Computed values

| Crystal | Symmetry | Case | Functional | Remark | Result | measured |
|---|---|---|---|---|---|---|
| RhSb3Se6S2 | #12 | - | LAK | - | near-Fermi-level density of states (DOS, window half-width ≈ 0.4 eV) 0.362 states/eV per atom | - |
| Ta2WMo2 | #42 | - | r²SCAN | - | a 3.202 Å; length of lattice vector b 4.599 Å; cell length c 22.42 Å | - |
| Ti5Se4 | #87 | - | r²SCAN+D3(BJ)-ATM | - | atomic volume 17.9 Å³/atom | - |
| Nb2Mn3Pt | #166 | Ni at the Pt position, 1/4 substitution | SevenNet-0 (machine-learned potential) | - | ΔE_sub 0.62 eV | - |
| Sn2AsTe | #160 | - | r²SCAN+rVV10 | - | near-Fermi-level density of states (DOS, window half-width ≈ 0.2 eV) 0.496 states/eV per atom; Fermi velocity averaged over the Fermi surface 5.968 10⁵ m/s | - |
| SnGe2C | #187 | neutral Ge antisite on the Sn site, 32 atoms/cell | r²SCAN | - | average displacement of first-nearest-neighbor atoms away from the defect site -0.118 Å; greatest distance moved by any host atom 0.118 Å | - |
| HfCrS2Te2 | #10 | - | r²SCAN+rVV10 | - | maximum spin magnetic moment on a single atom 2.956 Bohr magnetons | - |
| Zr4TaC4 | I4/m | (100) surface, 10.9 Å film | r²SCAN | - | surface energy 2.36 J/m2 | - |
| Ta2Se | - | freestanding sheet | r²SCAN | - | a 3.374 Å; z_max − z_min of the atomic positions 7.217 Å | - |
| YIr4B4 | P42/n | S substituting for B, 1 in 16 | GGA-PBEsol | - | ΔE_sub 0.87 eV | - |
| HfTiMoCo | F-43m | - | MACE-MPA-0 (machine-learned potential) | - | Voigt–Reuss–Hill shear modulus 69.30 GPa; VRH-averaged elastic modulus E 181.4 GPa; stiffness matrix element C11 286.8 GPa; stiffness matrix element C12 93.63 GPa; stiffness matrix element C44 55.36 GPa; νH 0.309 | - |
| NaAlPO4F | #15 | neutral Al antisite on the P site, 48-atom simulation cell, with respect to the elemental phases | HSE | - | formation energy E_f 5.29 eV | - |
| LiNi2Cu9 | #164 | - | GGA-PBEsol | - | calculated band gap 0.00 eV | - |
| RbEuS2 | #166 | Cl at the S position, 1/14 substitution | r²SCAN | - | near-Fermi-level density of states (DOS, window half-width ≈ 0.4 eV) 0.540 states/eV per atom; spin polarization near the Fermi level 96.25 %; total magnetization of the cell 43 Bohr magnetons; maximum spin magnetic moment on a single atom 6.409 Bohr magnetons | - |
| Ba2V2O7 | C2/m | (110) surface, 12.3 Å film | r²SCAN+rVV10 | - | calculated band gap 3.76 eV | bulk Ba2V2O7 (P-1): band gap 3.09 eV (powder, UV-visible absorption edge) |
| Mn2SnF6 | #162 | neutral F vacancy, 27 atoms/cell | DFT-LDA | doubtful | total magnetization of the cell 29 Bohr magnetons; maximum spin magnetic moment on a single atom 4.840 Bohr magnetons | - |
| Fe2GeSi | P4/mmm | - | GGA-PBEsol | - | formation enthalpy -0.35 eV per atom | - |
| Hf4SnS7Se3 | #156 | Zr at the Hf position (site 3 of 4), 1/12 substitution | HSE06+D3(BJ) | - | ΔE_sub 0.05 eV | - |
| SrCu2B2O6 | #140 | neutral F interstitial defect, 44-atom simulation cell, with respect to the elemental phases | SevenNet-0+D3(BJ) (machine-learned potential) | not the ground state | formation energy E_f -1.91 eV | - |
| alpha-Sr2VO4 | - | - | r²SCAN | - | atomic volume 13.1 Å³/atom | volume 13.22 Å³/atom (diffraction) |
| Mg5PdZn2 | #69 | Ag at the Pd position, 1/4 substitution | SOGGA | doubtful | near-Fermi-level density of states (DOS, window half-width ≈ 0.4 eV) 0.309 states/eV per atom | - |
| V5Ru2 | #12 | (100) surface plane, 4.6 Å slab | HSE | - | workfunction 4.10 eV | - |
| Rb2AuCl | #166 | neutral Cl vacancy, 28 atoms/cell | HLE17 | - | maximum spin magnetic moment on a single atom 0.009 Bohr magnetons | - |
| Na2YAgI6 | #146 | neutral native Na interstitial, 30 atoms/cell | r²SCAN | doubtful: the moment doesn't fit the electron count, so bands are partly filled on this k-mesh | total magnetization of the cell 0.837 Bohr magnetons; maximum spin magnetic moment on a single atom 0.204 Bohr magnetons | - |
| In2HfSe3 | #11 | neutral Hf vacancy, 48-atom simulation cell, with respect to the elemental phases | r²SCAN+rVV10 | doubtful: it includes the strain energy of another functional's geometry | formation energy E_f 4.42 eV | - |
| NaLaSe2 | #166 | (10-10) surface plane, 12.5 Å slab | sX-LDA | - | calculated band gap 2.19 eV | - |
| AgSeF5 | #9 | - | GGA-PBEsol | - | bulk modulus B 8 GPa | - |
| Cs2MnF5 | #123 | Cd at the Mn position, 1/4 substitution | MS1 | not the ground state | total magnetization of the cell 11 Bohr magnetons; maximum spin magnetic moment on a single atom 3.551 Bohr magnetons | - |
| Co2Pt2Ni3 | #12 | neutral C interstitial defect, 28 atoms/cell | GGA-PBEsol | - | near-Fermi-level density of states (DOS, window half-width ≈ 0.4 eV) 1.213 states/eV per atom; spin polarization near the Fermi level -51.66 %; total magnetization of the cell 22.2 Bohr magnetons; maximum spin magnetic moment on a single atom 1.815 Bohr magnetons | - |
| CdHgZnSe3 | Cm | - | SCAN+rVV10 | - | CBM effective mass 0.04 m_0 | - |
| Cu2HgSiS4 | Pmn21 | Be substituting for Si, 1 in 4 | HSE | - | calculated maximum bandgap in the neighbourhood of the Fermi energy 1.680 eV; calculated electronic gap between occupied and empty levels 0.000 eV | - |
| VCr4Mo2 | C2/m | - | MACE-MPA-0 (machine-learned potential) | - | atomic volume 13.3 Å³/atom | - |